Computed values

| Crystal | Space group | measured | Method | Remark | Result |
|---|---|---|---|---|---|
| Tl2HgTiTe4 | I-42m | - | r2SCAN+rVV10 | - | crystallographic density D_x 7.64 g/cm³; E_coh per atom 3.00 eV per atom |
| MgPd5Bi | P4/mmm | - | r2SCAN meta-GGA | - | average volume per atom 17.4 Å³ per atom |
| Lu2Fe3Co | R-3m | - | r2SCAN meta-GGA | - | average volume per atom 15.4 Å³ per atom |
| TaNbTe | P4/nmm | - | DFT (PBE) | - | E_form -0.28 eV per atom |
| LiInRh4O8 | F-43m | - | r2SCAN meta-GGA | - | E_form -1.21 eV per atom |
| Na8Li15F23 | P-1 | - | r2SCAN+rVV10 | - | E_form -3.05 eV per atom |
| HAsO3 | P1 | - | r2SCAN meta-GGA | - | E_form -1.15 eV per atom |
| LiDyS2 | P63mc | - | vdW-DF3-opt2 | - | E_form -1.94 eV per atom |
| CoNi14In7 | Amm2 | - | DFT (PBEsol) | the magnetic order is undecided | total magnetic moment per atom 0.00 μ_B/atom |
| Cs2Zn3TeS3 | Cc | - | r2SCAN+rVV10 | - | crystallographic density D_x 4.62 g/cm³; energy relative to the most stable decomposition products 30 meV atom⁻¹; E_coh per atom 3.12 eV per atom |
| AgAsS2 | Cc | AgAsS2 (R-3): volume = 21.44 Å³/atom (diffraction) | r2SCAN meta-GGA | - | average volume per atom 21.4 Å³ per atom |
| RbFeTe2O8 | C2/m | - | r2SCAN+U | - | E_form -1.29 eV per atom |
| NaAlSiS4 | I-4 | - | DFT (PBE) | - | crystallographic density D_x 2.10 g/cm³; E_coh per atom 4.03 eV per atom |
| K3NaCaAs2 | P-4m2 | - | HSE06 hybrid DFT | - | calculated VBM–CBM gap 1.41 eV |
| La5C2I9 | P-1 | - | HSE06 hybrid DFT | - | calculated lowest direct bandgap 0.84 eV |
| NaCu3O4 | Pm-3n | - | r2SCAN meta-GGA | - | crystallographic density D_x 5.84 g/cm³; energy relative to the most stable decomposition products 38 meV atom⁻¹; E_coh per atom 3.94 eV per atom; DOS at the Fermi level 0.33 per eV per atom |
| HgPt2Se3 | P-3m1 | density = 10.9 g/cm³ (jacutingaite, synthetic) | r2SCAN+rVV10 | - | crystallographic density D_x 10.93 g/cm³; energy relative to the most stable decomposition products -55 meV atom⁻¹; E_coh per atom 3.94 eV per atom; DOS at the Fermi level 0.11 per eV per atom |
| KCaCrF6 | R3 | - | r2SCAN+U | - | E_form -3.47 eV per atom |
| CrHSeS | Imma | - | DFT (PBE) | - | average volume per atom 17.2 Å³ per atom |
| Y2CrO6 | Ccce | - | HSE06 hybrid DFT | - | calculated lowest direct bandgap 2.75 eV |
| NiZr4S8 | P21/m | - | r2SCAN meta-GGA | - | average volume per atom 21.1 Å³ per atom |
| G-type lanthanum disilicate | - | - | DD-r2SCANH with spin-orbit coupling | - | calculated VBM–CBM gap 8.50 eV |
| Bi3O4Cl | C2/c | - | r2SCAN+rVV10 | - | bulk modulus K 44 GPa |
| Ta3W2Si3 | P63/mcm | - | DFT (PBE) | - | calculated VBM–CBM gap 0.00 eV |
| ZnHfN2 | R-3m | - | r2SCAN meta-GGA | - | crystallographic density D_x 9.70 g/cm³; energy relative to the most stable decomposition products 171 meV atom⁻¹; E_coh per atom 5.36 eV per atom |
| Ir9Si | P4/m | - | r2SCAN meta-GGA | - | calculated VBM–CBM gap 0.00 eV |
| LiTi2V2O6 | C2 | - | r2SCAN meta-GGA | - | E_form -2.81 eV per atom |
| B3AsO6 | Pnn2 | - | HSE06 hybrid DFT | - | calculated lowest direct bandgap 5.79 eV |
| LaIrI | P-3m1 | - | r2SCAN+rVV10 | - | ionisation energy of a free-standing layer 4.71 eV; vacuum level difference across the freestanding monolayer 0.00 eV; calculated E_g(monolayer) − E_g(bulk) 0.00 eV; areal magnetization of an isolated monolayer 0 μB per nm²; area-normalized exfoliation energy 13.6 meV/Å² |
| NaFe2AsN | Cmcm | - | r2SCAN meta-GGA | - | crystallographic density D_x 5.10 g/cm³; energy relative to the most stable decomposition products 71 meV atom⁻¹; E_coh per atom 3.84 eV per atom; DOS at the Fermi level 0.26 per eV per atom |
| barium azide | P2_1/m | bulk modulus = 42 GPa | r2SCAN meta-GGA | - | bulk modulus K 39 GPa |
| Heusler Fe2TiSn | Fm-3m | - | r2SCAN meta-GGA | - | crystallographic density D_x 8.01 g/cm³; energy relative to the most stable decomposition products 69 meV atom⁻¹; E_coh per atom 4.43 eV per atom; DOS at the Fermi level 0.55 per eV per atom |